DFT results

## beta-Y2Si2O7 (space group C2/m), +0.5% axial strain in the [010] direction
PBEsol results
average volume per atom: 12.9 Å³/atom
expt.: unstrained Y2Si2O7 (C2/m): volume 12.92 Å³/atom (280 K, diffraction)

## tetragonal F4 H4 N1 Sc1 (space group I4/mcm), at 4 gigapascals
PBE+D3(BJ) results
average volume per atom: 9.4 Å³/atom
expt.: F4 H4 N1 Sc1 (Pnma) at ambient pressure: volume 10.73 Å³/atom (93 K, diffraction)

## orthorhombic Ge1 O3 Zr1 (space group Amm2)
PBE results
remark: without LO-TO splitting
highest phonon wavenumber at q = 0 (without LO–TO splitting): 599 cm⁻¹

## orthorhombic O6 Si2 Ti1 (space group C222)
HSE06 results
calculated VBM–CBM gap: 5.80 eV

## monoclinic Lu1 O7 Si2 Y1 (space group C2), at 6 gigapascals
PBEsol results
lattice parameter a: 6.760 Å
b lattice parameter: 8.696 Å
c-axis lattice parameter: 4.674 Å
mass per unit volume: 5.325 g/cm3
mean nearest-neighbour (NN) spacing: 1.726 Å
minimum distance from O to its nearest neighbors: 1.618 Å

## orthorhombic Ge2 Se1 Te1 (space group Pmc2_1), ε_biax = +2.4% in the (001) plane, all other strains zero
rVV10 results
E_strained − E_unstrained: 7.809 meV atom⁻¹
mean in-plane normal stress in the tension-positive convention: 1.757 GPa

## orthorhombic Fe2 O5 Sc1 Sr1 (space group Pmma)
PBE+U results
average volume per atom: 12.8 Å³/atom

## rhombohedral Ge2 N4 Sn1 (space group R3m), +3.6% shear deformation between [1-100] and [11-20]
PBEsol results
E_strained − E_unstrained: 6.153 meV atom⁻¹
shear component of the stress tensor: 4.940 GPa

## monoclinic S2 Se3 Te3 Zn8 (space group Pm), biaxially strained by -3% in the (001) plane
PBE0@PBE results
calculated direct gap E_g,dir: 1.881 eV

## SnSiGe2 (space group Fmm2), +2% biaxial strain in the (001) plane
PET-OMAD-S (machine-learned potential) results
E_strained − E_unstrained: 6.513 meV atom⁻¹
mean in-plane normal stress in the tension-positive convention: 1.925 GPa

## monoclinic Ge1 Si1 (space group Pm)
optB86b-vdW results
remark: doubtful: the gap is so narrow that the bands may be inverted
m_h* (harmonic average over directions): 0.138 m₀

## hexagonal N2 Ti1 W1 (space group P-6m2)
PBEsol results
mass per unit volume: 11.17 g/cm3
mean nearest-neighbour (NN) spacing: 2.130 Å
lattice parameter a: 2.868 Å
c-axis lattice parameter: 5.421 Å
average Ti-site bond length (6 nearest neighbors): 2.159 Å

## tetragonal Ni1 O6 Sr2 Te1 (space group P4/mbm)
SevenNet-0 (machine-learned potential) results
maximum zone-centre vibrational frequency of the computational cell: 652.2 cm⁻¹
energy relative to the ordered I4/m structure: 139.6 meV atom⁻¹

## cubic B4 N3 P1 (space group P-43m)
r2SCAN results
average volume per atom: 7.3 Å³/atom

## FeS (space group P63/mmc)
PBE results
average volume per atom: 12.3 Å³/atom
expt.: volume 14.47 Å³/atom (diffraction)

## BiMn2SbO6 (space group R3), +0.75% biaxial strain in the (0001) plane
PET-OMat-S (machine-learned potential) results
E_strained − E_unstrained: 1.076 meV atom⁻¹
mean in-plane normal stress in the tension-positive convention: 1.712 GPa

## hexagonal Cl2 Cr1 Sb2 W1 (space group P-6m2)
SCAN results
mean density of states in a window of roughly ±0.2 eV centred on E_F: 0.859 states/eV per atom
spin polarization near E_F: 51.17 %
maximum site-projected spin moment: 3.781 μB

## tetragonal Al1 B2 In1 N4 (space group P-4m2)
MACE-MPA-0 (machine-learned potential) results
remark: without LO-TO splitting
highest phonon wavenumber at q = 0 (without LO–TO splitting): 951 cm⁻¹

## trigonal Al3 As2 P1 (space group P3m1)
rSCAN results
electron band mass: 0.32 m₀

## orthorhombic B3 C1 Cr3 V1 (space group Amm2), biaxially strained by +1.6% in the (001) plane
MACE-MPA-0 (machine-learned potential) results
average volume per atom: 8.4 Å³/atom

## orthorhombic Fe1 Mn1 Ni2 (space group Pmmm), biaxially strained by +2.4% in the (001) plane
WC results
remark: not the ground state
magnetic moment: 1.29 μ_B/atom

## tetragonal Cd4 Mg1 Se2 Te3 (space group I-4m2), -0.75% axial strain in the [110] direction
PBEsol results
average volume per atom: 31.2 Å³/atom

## rhombohedral Ag2 Ni3 O8 Sb1 (space group R-3m), at 8 gigapascals
PBEsol results
mean density of states in a window of roughly ±0.4 eV centred on E_F: 0.428 states/eV per atom
spin polarization near E_F: 70.04 %
maximum site-projected spin moment: 0.755 μB

## rutile CrO2 (space group P4_2/mnm)
WC results
mean density of states in a window of roughly ±0.2 eV centred on E_F: 0.260 states/eV per atom
spin polarization near E_F: 100 %
maximum site-projected spin moment: 2.001 μB